Simulation summary

1. ordered Ta0.4Nb0.6N(100) surface (space group C2, No. 5), 10.3 Å thick: PBE ⟨dNN⟩ 2.147 Å, film thickness (nucleus to nucleus) 9.267 Å, minimum atomic pair distance r_min 1.993 Å
2. LaTiAl4 (space group P6/mmm), (11-20) surface, 8.9 Å film: r2SCAN surface energy 1.13 J m⁻²
3. ordered In0.5Ga0.5Sb0.5As0.5 (space group P3m1, No. 156): CHGNet 0.3.0 (machine-learned potential) volume 29.8 Å³ per atom
4. WPBr (space group R3m, No. 160): PBE+D3(BJ) bulk modulus B0 68 GPa
5. Ta2NbN3 (space group P-6, No. 174), Zr at the Ta position (3-fold site), 8.33% Zr substitution: PBE electronic DOS in a window of about ±0.4 eV centered on the Fermi energy 0.102 states/eV per atom
6. ordered Sc0.5Al0.5N(110) surface (space group P4/mmm, No. 123), 10.7 Å thick: HSEsol theoretical Eg 2.43 eV
7. InRu (space group Pm-3m), Ti substituting for In, 1 in 16: PBEsol substitution energy -1.90 eV
8. cubic SrTiO3 (space group Pm-3m, No. 221), Ga at the Ti position, 1 of 7 replaced: r2SCAN substitution energy 6.07 eV
9. 3R-WS2 (space group R3m), sheet, 1 layer: LDA (VWN) theoretical Eg 1.91 eV [measured: WS2 (R3m): optical gap 1.95 eV (film, 1 layer, 295 K, micro-photoluminescence peak)]
10. TiSiC2 (space group R3m, No. 160): RPBE theoretical largest energy gap near the Fermi level 1.320 eV, theoretical HOMO-LUMO gap 1.320 eV
11. Li2Ag(11-20) surface (space group R3m, No. 160), 7.4 Å thick: PBEsol work function 2.87 eV
12. Bi3Te2Se (space group P3m1, No. 156), neutral antisite Se on the Bi sublattice (site 6 of 6), 36-atom supercell, referenced to the pure elements: r2SCAN+rVV10 (remark: doubtful: it includes the strain energy of another functional's geometry) E_f -0.11 eV
13. wurtzite AlSb(10-10) surface, 15.0 Å thick: AM05 (remark: doubtful: it includes the strain energy of another functional's geometry) surface energy 0.53 J m⁻²
14. ordered Zr0.5Ti0.5O2(100) surface (space group I-4m2, No. 119), 7.8 Å thick: HSE03 theoretical Eg 4.32 eV [measured: bulk Zr0.5Ti0.5O2 (alloy, Pbcn): band gap 3.65 eV (diffuse reflectance at room temperature)]
15. β-Si3N4(0001) surface, 5.9 Å thick: HSEsol theoretical direct gap Eg,dir 3.538 eV [measured: bulk Si3N4 (Fd-3m): band gap 4.85 eV (powder, soft X-ray emission and absorption)]
16. ordered GaTe0.5Se0.5 (space group P-6m2, No. 187), neutral vacancy on the Ga sublattice (next to 1 Ga and 3 Te), 32-atom supercell: vdW-DF-C09 (remark: doubtful) total spin moment ms of the cell 0.333 μ_B, maximum site-projected spin moment 0.140 μ_B
17. wurtzite GaN (space group P63mc), (10-10) surface, 8.3 Å film: r2SCAN+rVV10 (remark: doubtful: it includes the strain energy of another functional's geometry) surface energy 2.07 J m⁻²
18. GaAlAs2 (space group P3m1), (11-20) surface, 6.1 Å film: HSE06@PBE conduction band minimum below the vacuum level 4.22 eV
19. chalcopyrite BeSiN2(110) surface (space group I-42d, No. 122), 8.6 Å thick: SevenNet-0 (machine-learned potential) surface energy 2.23 J m⁻²
20. ordered ZnSe0.2Te0.8(11-20) surface (space group R3m, No. 160), 8.5 Å thick: HSE06 ionization potential (IP) 5.82 eV
21. hcp Fe: PBE volume 10.2 Å³ per atom [measured: Fe (Im-3m): volume 11.70 Å³/atom (8 K, diffraction)]
22. cubic diamond (C), (110) slab, slab thickness 6.3 Å, H-passivated: HSE06@PBE theoretical direct gap Eg,dir 3.014 eV [measured: bulk C (Fd-3m): smallest direct gap 7.3 eV (ultraviolet reflectance with Kramers-Kronig analysis)]
23. ordered Ta0.5Nb0.5C(100) surface (space group C2/m, No. 12), 11.1 Å thick: PBEsol surface energy 1.78 J m⁻²
24. θ-Al2Cu(101) surface (space group I4/mcm, No. 140), 7.6 Å thick: PBE work function 4.45 eV
25. 2H-MoTe2: rev-vdW-DF2 lattice constant a 3.538 Å, c-axis lattice parameter 14.13 Å, density 7.614 g/cm³, ⟨dNN⟩ 2.729 Å, average layer-to-layer distance 7.065 Å [measured: a = 3.519, c = 13.964 Å (2H, slightly Te-deficient, MoTe2-x with x 0.01 to 0.1), density 7.7 g/cm³ (hexagonal, 298 K)]
26. zinc-blende SiGe (space group F-43m), (110) surface, 11.8 Å film, hydrogen-capped: LDA surface energy referenced to the bulk and molecular H2 0.184 J m⁻²
27. ordered BiSbSe1.5Te1.5 (space group Cm, No. 8), isolated sheet, 2-layer slab: vdW-DF-C09 (remark: doubtful) conduction band minimum below the vacuum level 5.10 eV
28. ordered Hg0.25Mg0.75S0.75Se0.25(11-20) surface (space group P3m1, No. 156), 10.3 Å thick: HSE03 theoretical direct gap Eg,dir 2.563 eV
29. Sn2S3Se (space group Cm), sheet, 2 layers: r2SCAN+D3(BJ) hole effective mass mh* harmonically averaged over directions 0.472 m0
30. wurtzite AlN (space group P63mc), (10-10) surface, 10.8 Å film: PBE+D3 conduction band minimum below the vacuum level 2.85 eV [measured: AlN (P63mc): electron affinity 1.9 eV]
31. ordered RbAuI1.5Cl1.5 (space group P1, No. 1): PET-OMat-S+D3(BJ) (machine-learned potential) transverse sound velocity vt of the polycrystalline aggregate 0.807 km s⁻¹, θD from the mean sound velocity 82.93 K
32. lime (CaO), (001) slab, 11.9 Å thick: rigid-ion Morse (force field) surface energy 0.81 J m⁻² [measured: CaO (Fm-3m): mean surface energy 1.37 J/m² (powder, 296 K, surface enthalpy from heat of solution, heat of dissolution)]